Simulation summary

compound  symmetry  system  functional  remark  result  lab value
NiPtSi  P4/nmm  -  r2SCAN meta-GGA  -  calculated band gap 0.0 eV  NiPtSi (P-62m): band gap 0 eV (metallic, no gap)
MgMnSe2  P4/mmm  1 + 1 superlattice  MVS  not the ground state  maximum spin magnetic moment on a single atom 4.512 Bohr magnetons  -
KAuAl₂O₄  P3̄m1  2/2 SL  HLE17  -  calculated band gap 0.9 eV  -
ReMoB₂  P2/c  2/2 SL  r2SCAN meta-GGA  -  crystallographic density Dx 12.44 g/cm3; nearest-neighbor distance averaged over all atoms 2.072 Å; lattice parameter a 4.373 Å; length of lattice vector b 4.374 Å; length of lattice vector c 8.754 Å; interaxial angle β in the conventional cell 104.4 °  -
TaPd  P4/nmm  -  HSE06 hybrid DFT  -  volume 16 Å³ per atom  -
Cr₂Ru₂Fe₂InGa  P4̄m2  1/1 SL  r2SCAN meta-GGA  -  density of states within about 0.4 eV of the Fermi energy 0.904 states/eV per atom; spin polarization ratio near the Fermi energy 1.27 %; maximum spin magnetic moment on a single atom 2.618 Bohr magnetons  -
TiCoPtAl  Pmma  -  WC  -  calculated band gap 0.0 eV  -
Y₃Ru₂Cd  P4/mmm  -  DFT (PBEsol)  doubtful: the average over energy may be far from the value at the Fermi level itself, and can even change the other way  density of states within about 0.4 eV of the Fermi energy 0.593 states/eV per atom  -
Ta₃Te  Pm3̄n  -  DFT (PBEsol)  -  volume 18 Å³ per atom  -
scheelite-type CaMoO₄  -  -  DFT (PBEsol)  doubtful  hole effective mass (harmonic mean over directions) 2.107 m_e  -
TaMoRh2  P4/mmm  3 + 3 superlattice  DFT (PBEsol)  -  calculated band gap 0.0 eV  -
Nb₂GaC  R3m  -  RPA@r2SCAN  -  enthalpy of formation -0.6 eV/atom  -
CaMg2Se3  P-3m1  -  DFT (PBEsol)  -  hole effective mass (harmonic mean over directions) 0.379 m_e  -
HfNbSi2C4  Pm  1 + 1 superlattice  r2SCAN meta-GGA  -  enthalpy of formation -0.1 eV/atom  -
NbAu3Zn2  P4/mmm  -  r2SCAN meta-GGA  -  enthalpy of formation -0.2 eV/atom  -
BaMg₂AuZn  I4mm  -  WC  -  density of states within about 0.4 eV of the Fermi energy 0.652 states/eV per atom  -